Simulation summary

When monoclinic AuAgMo₁₆ (C2/m) (uniaxial [100] strain of +0.8%) is calculated with r²SCAN, the a-axis lattice constant is 10.10 Å, the lattice constant b is 9.463 Å, the cell parameter along the c axis is 6.329 Å, the ρ is 10.66 g cm⁻³, the average nearest-neighbor distance ⟨dNN⟩ is 2.674 Å and the shortest center-to-vertex distance in the Ag coordination polyhedron is 2.817 Å.
We ran r²SCAN on LaSc3Co4Ge2Si2 (I4mm) (-2% biaxial strain in the (001) plane) and found that its a-axis lattice constant is 5.341 Å, its cell parameter along the c axis is 14.06 Å, its ρ is 5.885 g cm⁻³, its average nearest-neighbor distance ⟨dNN⟩ is 2.460 Å, its shortest center-to-vertex distance in the Si coordination polyhedron is 2.276 Å and its maximum distance from Si to its first-shell neighbors is 2.290 Å.
When monoclinic ordered GaP₀.₅As₀.₅ (Cm) is calculated with r²SCAN, the a-axis lattice constant is 13.03 Å, the lattice constant b is 3.930 Å, the cell parameter along the c axis is 6.807 Å, the ρ is 4.748 g cm⁻³, the average nearest-neighbor distance ⟨dNN⟩ is 2.384 Å and the lattice angle β of the conventional cell is 100.0 °.
When rhombohedral V₃HfO₆ (R3̄) ((0001) in-plane biaxial strain of -0.8%) is calculated with HSE06, the a-axis lattice constant is 7.677 Å, the cell parameter along the c axis is 13.68 Å, the ρ is 6.100 g cm⁻³, the average nearest-neighbor distance ⟨dNN⟩ is 1.896 Å, the shortest center-to-vertex distance in the V coordination polyhedron is 1.862 Å and the maximum distance from V to its first-shell neighbors is 2.228 Å.
When beta-molybdenum monoboride (Cmcm) (uniaxial [010] strain of +1.6%) is calculated with r²SCAN, the a-axis lattice constant is 3.132 Å, the lattice constant b is 8.632 Å, the cell parameter along the c axis is 3.069 Å, the ρ is 8.546 g cm⁻³, the average nearest-neighbor distance ⟨dNN⟩ is 2.078 Å and the shortest center-to-vertex distance in the B coordination polyhedron is 1.843 Å. Experimentally, MoB (Cmcm) has a = 3.142, b = 8.496, c = 3.072 Å (on the paper's own axes). Experimentally, unstrained MoB (β, Cmcm) has a density of 8.4 g/cm³.
When tetragonal Ga₂Mn₅Ge (I4̄m2) ((001) in-plane biaxial strain of -2%) is calculated with GGA-PBEsol (remark: not the ground state), the a-axis lattice constant is 3.639 Å, the cell parameter along the c axis is 14.52 Å, the ρ is 8.405 g cm⁻³, the average nearest-neighbor distance ⟨dNN⟩ is 2.554 Å, the shortest center-to-vertex distance in the Mn coordination polyhedron is 2.540 Å and the maximum distance from Mn to its first-shell neighbors is 2.606 Å.
When WNi7 (P-6m2) (+3% uniaxial strain along [1-100]) is calculated with r²SCAN, the a-axis lattice constant is 5.112 Å, the cell parameter along the c axis is 4.037 Å, the ρ is 11.04 g cm⁻³, the average nearest-neighbor distance ⟨dNN⟩ is 2.462 Å, the shortest center-to-vertex distance in the Ni coordination polyhedron is 2.437 Å and the maximum distance from Ni to its first-shell neighbors is 2.606 Å.
We ran rVV10 on monoclinic C₄Te₆ (P2₁/c) and found that its a-axis lattice constant is 6.552 Å, its lattice constant b is 7.582 Å, its cell parameter along the c axis is 11.43 Å, its ρ is 4.938 g cm⁻³, its average nearest-neighbor distance ⟨dNN⟩ is 1.936 Å and its lattice angle β of the conventional cell is 105.4 °.
When trigonal Sc₂CI₂ (P3̄m1) ((0001) in-plane biaxial strain of -0.5%) is calculated with HSE06+D3, the a-axis lattice constant is 3.614 Å, the cell parameter along the c axis is 10.21 Å, the ρ is 5.113 g cm⁻³, the average nearest-neighbor distance ⟨dNN⟩ is 2.607 Å, the shortest center-to-vertex distance in the Sc coordination polyhedron is 2.397 Å and the maximum distance from Sc to its first-shell neighbors is 2.397 Å.
When trigonal SnVW₂Se₈ (P3m1) is calculated with rev-vdW-DF2, the a-axis lattice constant is 3.491 Å, the cell parameter along the c axis is 24.93 Å, the ρ is 7.378 g cm⁻³ and the average nearest-neighbor distance ⟨dNN⟩ is 2.583 Å.
When Np (Pnma) is calculated with GGA-PBEsol, the a-axis lattice constant is 6.492 Å, the lattice constant b is 4.603 Å, the cell parameter along the c axis is 4.719 Å, the ρ is 22.33 g cm⁻³, the average nearest-neighbor distance ⟨dNN⟩ is 2.462 Å and the shortest Np–X distance (X any atom) is 2.462 Å. In the lab, Np (Pnma) shows a = 6.663, b = 4.723, c = 4.887 Å (diffraction, on the paper's own axes) and a density of 20.45 g/cm³ (α (A24), X-ray).
We ran r2SCAN+D3(BJ) on triclinic C₁₄H₁₄N₄O₆ (P1̄) (uniaxial [100] strain of +1.5%) (remark: doubtful: two programs disagree under rVV10) and found that its a-axis lattice constant is 3.693 Å. Measurements on C14H14N4O6 (P-1) find a = 3.671, b = 7.603, c = 12.478 Å (single crystal, 100 K, single-crystal X-ray diffraction, on the paper's own axes).